Simulation summary

| Formula | Space group | Case | observed | Functional | Result |
|---|---|---|---|---|---|
| CaAgPO4 | #82 | - | - | r2SCAN+D3(BJ) | enthalpy of formation -2.3 eV per atom |
| Cs2SrF4 | I4/mmm | at 4 GPa | - | HSE06 | lowest zone-center optical phonon frequency (negative if imaginary) 43.12 cm⁻¹ |
| CdAlSiN3 | P21 | - | - | HSEsol | calculated Eg^dir 4.246 eV |
| WO2Cl2 | #26 | biaxial ε∥ = -3%, (100) plane | - | LDA | strain energy 34.01 meV atom⁻¹; average of the two in-plane principal stresses (tension taken as positive) -9.280 GPa |
| AsCu3 | Pm-3m | at 3 GPa | - | r2SCAN | lowest zone-center optical phonon frequency (negative if imaginary) 123.8 cm⁻¹ |
| cubic BAs | F-43m | - | volume 13.63 Å³/atom (diffraction) | mBEEF | cell volume per atom 14 Å^3/atom |
| Ca2Mg4Pd3Pt | #38 | - | - | PET-OMat-S (machine-learned potential) | enthalpy of formation -0.6 eV per atom |
| CsRbAuSb | P21/m | - | - | r2SCAN+rVV10 | orientationally averaged effective hole mass (harmonic average) 1.346 m_e |
| ordered W0.5Mo0.5Ru | #47 | - | - | PBEsol | enthalpy of formation 0.1 eV per atom |
| Nb3AsP2 | #187 | - | - | r2SCAN+SOC | cell volume per atom 17 Å^3/atom |
| SrCa2Cd3O6 | #12 | - | - | PBEsol | isotropic aggregate VS 3.064 km/s; Debye temperature from elastic wave velocities 425.7 K |
| In6N2PAs3 | #156 | - | - | rev-vdW-DF2 | density of states within about 0.4 eV of the Fermi energy 0.104 states/eV per atom |